Computed values

Calculations on trigonal V3S5Se [P3m1] with HSE06+D3(BJ) yield a largest spin moment on one atom of 1.036 μB. Calculations on trigonal Hg2Zn4SeTe5 [P3m1] with PET-OMAD-S (machine-learned potential) (remark: without LO-TO splitting) yield a top optical phonon of 215 cm-1. With DFT (r2SCAN), we obtain for monoclinic InGa3P2Sb2 [C2] a hole mass (harmonic mean over directions) of 0.132 m_e. Calculations on triclinic SrBO3 [P1] (constrained to the BaBO3 lattice) with DFT (PBEsol) (remark: without LO-TO splitting) yield a top optical phonon of 1387 cm-1. With TASK, we obtain for monoclinic Mg3Te2S [Cc] ((001)-plane biaxial strain: -0.75%) a computed band gap of 4.20 eV. Calculations on tetragonal lithium zinc phosphide [P4/nmm] with DFT (PBEsol) (remark: without LO-TO splitting) yield a top optical phonon of 370 cm-1. Measurements on LiZnP (F-43m) find a highest zone-centre phonon of 363 cm⁻¹ (Raman scattering). With BEEF-vdW, we obtain for MgHgZn2Se4 [P3m1] a mean electron mass of 0.06 m_e. With PET-MAD-S 1.6 (machine-learned potential), we obtain for orthorhombic Ti2Ir2Rh3Pt [Fmmm] a bulk modulus of 237 GPa. Calculations on rhombohedral Ba2CoGa [R3m] with r2SCAN+rVV10 (remark: doubtful) yield a mean Fermi velocity of 1.952 10⁵ m/s. With MACE-MPA-0 (machine-learned potential), we obtain for tetragonal LaPbO2Br [I4mm] a lowest optical phonon at the zone centre (negative if imaginary) of 63.42 cm⁻¹. With optPBE-vdW, we obtain for orthorhombic Sc2Ag2AlGa [Amm2] a volume of 19.0 Å³/atom. With DFT-LDA, we obtain for hexagonal MoSTe [P-6m2] (remark: without LO-TO splitting) a top optical phonon of 439 cm-1. With hybrid DFT (HSE06), we obtain for WC-type niobium nitride [P-6m2] (strained +1.5% in shear between [11-20] and [1-100]) a density of states within about 0.2 eV of the Fermi level of 0.029 states/eV per atom, an energy relative to the unstrained cell of 1.608 meV/atom and a shear stress of 3.233 GPa. With WC, we obtain for hexagonal TaWInC [P-6m2] a density of states within about 0.2 eV of the Fermi level of 0.451 states/eV per atom. Calculations on MgZnTe2 [P-4m2] (+1.5% biaxial strain in the (100) plane, other dimensions held) with DFT (PBEsol) yield an energy relative to the unstrained cell of 3.514 meV/atom and a mean in-plane stress, positive in tension of 1.422 GPa. Calculations on tetragonal K2TeBr4 [I4/mmm] with rSCAN yield an energy of formation of -1.37 eV/atom. With SevenNet-0 (machine-learned potential), we obtain for BiZnAsO [R-3m] a shear modulus (Hill average) of 15.64 GPa, a Young's modulus (Hill average) of 43.80 GPa, an elastic constant C11 of 102.6 GPa, an elastic constant C12 of 68.15 GPa, an elastic constant C13 of 49.85 GPa and an elastic constant C33 of 120.6 GPa. With rMS-RPBEl, we obtain for indium phosphide (strained +3.6% in shear between [110] and [001]) a computed smallest direct gap of 0.678 eV. In experiments on unstrained InP (sphalerite, F-43m), the band gap is 1.3 eV. Calculations on orthorhombic silver sulfide [Cmcm] with mBJ yield a computed band gap of 1.85 eV. In experiments on Ag2S (P21/c), the band gap is 1.1 eV (approximate). With DFT-LDA, we obtain for rhombohedral aluminum monotelluride [R-3m] (remark: doubtful: it includes the strain energy of another functional's geometry) an energy of formation of -0.32 eV/atom. Calculations on monoclinic NaZnSO4F [C2/c] with DFT (r2SCAN) yield a volume of 11.6 Å³/atom. With hybrid DFT (HSE06), we obtain for rhombohedral NiCuAl2 [R3m] a density of states within about 0.2 eV of the Fermi level of 0.252 states/eV per atom and a mean Fermi velocity of 7.699 10⁵ m/s. Calculations on Zr3Cu4Si2 [P-62m] (on the lattice of Zr3Cu4Ge2) with hybrid DFT (HSE06) yield a density of states within about 0.2 eV of the Fermi level of 0.312 states/eV per atom. With DFT (PBEsol), we obtain for tetragonal Sc2TiNbGe2 [P-4m2] (remark: without LO-TO splitting) a top optical phonon of 309 cm-1.